compound, space group, case, measured, method, result
Pd2NiSi6, "Immm, #71", -, -, SevenNet-l3i5 (machine-learned potential), Voigt–Reuss–Hill shear modulus 12.65 GPa; modulus of elasticity (Hill average) 36.85 GPa
V4GaS8, "F-43m, #216", +2.4% uniaxial strain parallel to [001], unstrained V4GaS8 (F-43m): saturation moment per atom = 0.062 μB, DFT-PBEsol, net spin moment 0.38 μB per atom
PbGeZr2O6, "P4/mmm, #123", -, -, PBE0@PBE, computed min. direct gap 3.834 eV
magnesium oxide, "P4_2/mnm, #136", -, "MgO (Fm-3m): volume = 9.35 Å³/atom (300 K, diffraction)", DFT-PBEsol, cell volume per atom 12.4 Å³/atom
MgZnO2, P3m1, +2% biaxial strain in the (0001) plane, -, rigid-ion Morse (force field), strain energy 3.562 meV atom⁻¹; mean in-plane normal stress in the tension-positive convention 2.008 GPa
CsNaF2, R-3m, -, -, PBE0@PBE, computed VBM–CBM gap 8.64 eV
Ga2AlN3, "I-4m2, #119", -, -, DFT-PBEsol, average electron effective mass 0.21 m_0
Hf5CN4, "R-3m, #166", -1% uniaxial strain parallel to [0001], -, DFT-PBEsol, cell length a 3.206 Å; lattice parameter c 38.62 Å; ρ_calc 13.92 g/cm3; average nearest-neighbor distance 2.245 Å; shortest C nearest-neighbour distance 2.253 Å; distance from carbon to the furthest atom in its first coordination sphere 2.253 Å
LiRuN, "P6_3mc, #186", "biaxial ε_∥ = +1.6%, (0001) plane", -, TPSS, strain energy 8.266 meV atom⁻¹; mean in-plane normal stress in the tension-positive convention 6.436 GPa
AgCu2AuSn2, "I4mm, #107", pressurized to 4.5 GPa, -, DFT (r2SCAN), "near-Fermi-level density of states (DOS, window half-width ≈ 0.2 eV) 0.279 states/eV per atom"
SnSiC2, "P3m1, #156", -, -, DFT-PBEsol, "near-Fermi-level density of states (DOS, window half-width ≈ 0.4 eV) 0.209 states/eV per atom"
C, Fd-3m, -, "band gap = 5.4 eV (diamond, 300 K)", hybrid DFT (HSE06), computed VBM–CBM gap 5.36 eV
KLaSn2O6, "P4/mmm, #123", -, -, DFT-PBEsol, minimum optical phonon frequency ω_min at the Γ point (imaginary modes negative) 35.71 cm-1
MoCrSi2, "P2_1, #4", "biaxial ε_∥ = +0.8%, (100) plane", -, TPSS, "near-Fermi-level density of states (DOS, window half-width ≈ 0.2 eV) 0.897 states/eV per atom"
GeSc2Se2Te2, "Imm2, #44", -, -, hybrid DFT (HSE06), computed min. direct gap 0.948 eV
ZrMo3Se3Te5, "Pm, #6", "biaxial ε_∥ = +0.75%, (001) plane", -, PBE+D3(BJ), cell volume per atom 23.3 Å³/atom